First-principles data

| Compound | Symmetry | Case | Method | Calculated lowest direct bandgap [eV] | lab value |
|---|---|---|---|---|---|
| Zn6S5Se | P3m1, trigonal | - | r²SCAN0 | 3.627 | - |
| CuPt-type In0.5Ga0.5P | - | -2% equibiaxial strain in (0001) | HSE06@PBE | 1.372 | unstrained In0.5Ga0.5P (R3m): band gap 1.8 eV (spontaneously ordered sample, approximate value) |
| GaN | - | - | GW (G0W0@PBE) | 3.094 | band gap 3.39 eV (bulk) |
| antiperovskite Ca3BiN | - | - | LDA | 0.306 | - |
| ordered In0.5Ga0.5S | P-6m2, hexagonal | +1% equibiaxial strain in (0001) | PBE+rVV10L | 0.818 | - |
| Ga2CS | P3m1, trigonal | +3.6% equibiaxial strain in (10-10) | HSE06@PBE | 1.693 | - |
| ordered Cd0.75Zn0.25S | P-43m, cubic | - | PBEsol+D3(BJ) | 1.274 | - |
| InGaAs2 | P3m1 | - | HSE06 | 0.159 | Ga0.5In0.5As (alloy, F-43m): band gap 0.72 eV (polycrystal, 300 K, direct, n = 5e16 to 2.5e18 cm-3, photoconductivity) |
| LiBiHfZrO6 | F-43m | at 9 GPa | r2SCAN | 1.522 | - |
| baddeleyite (ZrO2) | - | pressure: 7.5 GPa | HSE06@PBE | 6.077 | ZrO2 (monoclinic, P21/c) at ambient pressure: smallest direct gap 5.3 eV (electron energy loss spectroscopy) |
| defect stannite ZnGa2Se4 | - | - | LDA | 0.846 | band gap 2.44 eV (defective stannite, single crystal, 0 K, temperature-dependent optical absorption) |
| ordered Sn0.25Ge0.75O2 | P2, monoclinic | -2% strain applied along the [001] axis | r2SCAN | 2.514 | - |
| ordered Cd0.625Zn0.375S0.125Se0.875 | R3m, rhombohedral | -3.6% equibiaxial strain in (0001) | PBEsol | 0.264 | - |
| WO3 | Pm-3m, cubic | -1.2% strain applied along the [111] axis | GW (G0W0@PBEsol) | 2.240 | unstrained WO3 (P21/c): smallest direct gap 3.5 eV (direct optical gap, photoelectrochemical) |
| rock-salt BaS | Fm-3m | - | HSE06@PBE | 3.191 | smallest direct gap 3.94 eV (NaCl type, single crystal, 2 K, direct gap at X point) |
| ordered CdS0.8Se0.2 | R3m, rhombohedral | - | PBE+D3 | 0.747 | - |